Simulation summary

| formula | space group | functional | remark | theoretical E_gap [eV] | measured |
|---|---|---|---|---|---|
| Zn3SeS2 | No. 9 | r2SCAN meta-GGA | - | 2.37 | - |
| Sr4La4Al7ReO24 | No. 215 | HSE06 hybrid DFT | - | 1.93 | - |
| Ba3PbTe4 | No. 47 | HSE06 hybrid DFT | - | 2.18 | - |
| Ru4Os5Ga3Al3Si9 | No. 2 | HSE06 hybrid DFT | - | 0.80 | - |
| AuInSiTe4 | No. 5 | r2SCAN meta-GGA | - | 0.71 | - |
| Ru2Al4Si | No. 62 | HSE06 hybrid DFT | - | 0.00 | - |
| TlAlO2 | R32 | DD-RSH-CAM with spin-orbit coupling | - | 3.65 | - |
| PaCoPb | No. 216 | HSE06 hybrid DFT | - | 0.98 | - |
| PbSnS2 | No. 11 | HSE06 hybrid DFT | - | 1.49 | PbSnS2 (Pnma): optical gap = 1.05 eV |
| Ba4AlTaO8 | No. 14 | HSE06 hybrid DFT | - | 5.02 | - |
| RbHgAlSe3 | No. 14 | HSE06 hybrid DFT | - | 3.05 | - |
| gamma-CuBe | - | r2SCAN meta-GGA | - | 0.00 | - |
| AgScOSe | P4/nmm | HSEsol | - | 1.91 | - |
| CoHf3Ti3TaO16 | No. 1 | r2SCAN+rVV10 | - | 1.68 | - |
| GaN | - | G0W0 with spin-orbit coupling | - | 3.50 | band gap = 3.45 eV (wurtzite, 298 K) |
| Al2SeS2 | No. 156 | r2SCAN+rVV10 | - | 1.42 | - |
| Sn3Ta4O13 | No. 146 | G0W0 with spin-orbit coupling | - | 4.00 | - |
| Pb2S3 | No. 12 | HSE06 hybrid DFT | - | 0.14 | - |
| CdZn5Se3S3 | No. 1 | HSE06 hybrid DFT | - | 2.52 | - |
| Ta9Co8CuGa2Ge7 | No. 119 | HSE06 hybrid DFT | - | 0.63 | - |
| chalcopyrite MgSnSb2 | - | HSE06 hybrid DFT | - | 1.03 | - |
| DyVO4 | I41/a | HSE06 hybrid DFT | 4f levels left out | 4.36 | DyVO4 (I41/amd): band gap = 3.72 eV (powder, diffuse reflectance) |
| CaLu2O4 | No. 10 | HSE06 hybrid DFT | - | 4.60 | - |
| Bi2SnS4 | No. 186 | HSE06 hybrid DFT | - | 1.12 | Bi2SnS4 (hexagonal): band gap = 0.54 eV |
| NaInSn3Ge2 | No. 5 | HSE06 hybrid DFT | - | 0.26 | - |
| TeSe2O6 | No. 205 | HSE06 hybrid DFT | - | 3.12 | - |
| MnSiP5 | P-1 | r2SCAN meta-GGA | - | 0.45 | - |
| NaCdAs | No. 61 | HSEsol | - | 0.06 | - |
| CaCdHf2O6 | No. 146 | HSE06 hybrid DFT | - | 5.29 | - |
| ScIr(BO3)2 | No. 148 | HSE06 hybrid DFT | - | 3.58 | - |
| Li3Ba2AgTe4 | Pmc21 | evGW0 | - | 3.03 | - |
| Ba3Al2Si3 | No. 155 | vdW-DF3-opt2 | - | 0.00 | - |